GW (G0W0@PBE) gives zinc blende InP (shear strain of +2.4% between the [110] and [001] directions) a calculated band-gap energy of 0.94 eV. As measured, unstrained InP (zincblende, F-43m) has a band gap of 1.42 eV.